Calculated properties

Task: estimate the PBE result for tetragonal Sc2AsPO8 in I-4m2 (+1% [100] uniaxial strain).
Answer: hole conductivity effective mass (directional harmonic mean) 3.130 m_0, E_strain 0.601 meV atom⁻¹ and uniaxial stress (tension positive) 1.860 GPa

Q: What does revPBE give for monoclinic CdGeSi2O7 in C2 (remark: doubtful)?
A: The hole conductivity effective mass (directional harmonic mean) is 2.801 m_0.

Task: estimate the PBEsol result for trigonal rubidium silver chloride RbAgCl2 in P-3m1.
Answer: hole conductivity effective mass (directional harmonic mean) 1.403 m_0, C11 42.01 GPa, C12 26.16 GPa, C13 24.21 GPa and C33 59.12 GPa

Q: What does PBE give for SnSi2O6 in C2 (remark: doubtful)?
A: The hole conductivity effective mass (directional harmonic mean) is 3.158 m_0.

Q: What does mBJ give for InVO4 in Cmmm?
A: The hole conductivity effective mass (directional harmonic mean) is 2.192 m_0.

Q: What does PBE give for In2GaAlO6 in R3?
A: The hole conductivity effective mass (directional harmonic mean) is 1.759 m_0.

Q: What does PBEsol give for monoclinic scandium indium gallium nitride Sc2In2GaN5 in Cm?
A: The hole conductivity effective mass (directional harmonic mean) is 0.470 m_0, the Voigt–Reuss–Hill shear modulus is 106.6 GPa, the VRH Young's modulus is 270.8 GPa, the Poisson's ratio (Hill) is 0.270 and the longitudinal acoustic velocity (polycrystalline average) is 7.111 km s⁻¹.

Task: estimate the PBE result for monoclinic TiSi2O6 in C2.
Answer: hole conductivity effective mass (directional harmonic mean) 2.675 m_0

Task: estimate the PBE result for half-Heusler HfPtSn.
Answer: hole conductivity effective mass (directional harmonic mean) 0.398 m_0

Q: What does PBE+D3(BJ) give for trigonal ordered WS1.75Te0.25 in P3m1 (-1.5% [11-20] uniaxial strain)?
A: The hole conductivity effective mass (directional harmonic mean) is 1.029 m_0, the E_strain is 3.158 meV atom⁻¹ and the uniaxial stress (tension positive) is -3.680 GPa.

Task: estimate the PBE+D3(BJ) result for trigonal TiSn2S3Se3 in P3m1 ((0001) biaxial strain, ε = +2.4%) (remark: doubtful: the gap is so narrow that the bands may be inverted).
Answer: hole conductivity effective mass (directional harmonic mean) 0.581 m_0

Task: estimate the r2SCAN result for tetragonal LiOH in P4/nmm ((001) biaxial strain, ε = +1%).
Answer: hole conductivity effective mass (directional harmonic mean) 1.841 m_0

Task: estimate the GLLB-SC result for a two-dimensional structure of ordered MoSe0.5S1.5.
Answer: hole conductivity effective mass (directional harmonic mean) 0.566 m_0

Q: What does PBE give for tetragonal potassium scandium tin oxide KScSn2O6 in P4/mmm?
A: The hole conductivity effective mass (directional harmonic mean) is 1.567 m_0.

Q: What does PBE give for monoclinic ordered W0.5Mo0.5O3 in P2_1?
A: The hole conductivity effective mass (directional harmonic mean) is 1.683 m_0.

Q: What does rev-vdW-DF2 give for rhombohedral Zr3Si3N8 in R3?
A: The hole conductivity effective mass (directional harmonic mean) is 1.751 m_0.

Task: estimate the PBEsol result for Ruddlesden–Popper KLaTiO4 ((001) biaxial strain, ε = +1.6%) (remark: doubtful).
Answer: hole conductivity effective mass (directional harmonic mean) 5.053 m_0

Task: estimate the LDA result for rhombohedral ScSb3Se2Te4 in R3m (remark: doubtful: the gap is so narrow that the bands may be inverted).
Answer: hole conductivity effective mass (directional harmonic mean) 0.218 m_0

Task: estimate the GLLB-SC result for 3R-MoS2 in R3m (+2.25% shear strain between [0001] and [11-20]).
Answer: hole conductivity effective mass (directional harmonic mean) 0.693 m_0
Measurements on unstrained MoS2 (2H, P63/mmc) find a hole mass of 0.8 m_e (in the basal plane, 20 K, ARPES).

Task: estimate the PBE result for orthorhombic lithium tantalum niobium oxide Li2TaNbO6 in Pmm2 (remark: doubtful).
Answer: hole conductivity effective mass (directional harmonic mean) 1.723 m_0

Task: estimate the PBE+D3(BJ) result for monoclinic hafnium titanium tin sulfide Hf2TiSnS8 in Cm.
Answer: hole conductivity effective mass (directional harmonic mean) 0.643 m_0

Task: estimate the revPBE result for α-SnS in Pnma (+1% strain along [001], no Poisson relaxation).
Answer: hole conductivity effective mass (directional harmonic mean) 0.317 m_0
Experimentally, unstrained SnS (orthorhombic, Pnma) has a hole mass of 0.95 m_e (density-of-states).

Task: estimate the WC result for monoclinic SnHfSi2O8 in Cm.
Answer: hole conductivity effective mass (directional harmonic mean) 2.103 m_0

Task: estimate the r²SCAN+rVV10 result for WSe2 in P63/mmc (on the lattice of WS2).
Answer: hole conductivity effective mass (directional harmonic mean) 0.779 m_0
Measurements on WSe2 (2H (Bernal-stacked) bilayer, P63/mmc) find a hole mass of 0.38 m_e (few layers, 2 layers, scanning SET compressibility).